First-principles data

In the lab, SiAs2 (Pbam) shows a formation enthalpy of -11.1 kJ/mol (298 K, direct synthesis drop calorimetry). Within r2SCAN+rVV10, cubic SiAs₂ is found to have a formation energy of 0.00 eV/atom.
BiVO₂(SeO₃)₂ (P2₁/c) was studied in HSE06+D3, where its lattice constant a equals 6.724 Å, its lattice constant b equals 7.092 Å, its lattice constant c equals 26.979 Å and its cell angle β equals 90.18 degrees.
In the lab, BaSn2S5 (orthorhombic) shows a band gap of 2.35 eV (single crystal, approximate value). Within TASK, BaSn₂S₅ (Pccn) (on the r2SCAN+rVV10 structure) is found to have a calculated band gap of 2.55 eV.
As measured, CsGdCdSe3 (Cmcm) has a = 4.278, b = 15.832, c = 11.155 Å (153 K, diffraction, on the paper's own axes). CsGdCdSe3 (Cmcm) was studied in vdW-DF2, where its lattice constant a equals 4.449 Å, its lattice constant b equals 16.315 Å and its lattice constant c equals 11.591 Å.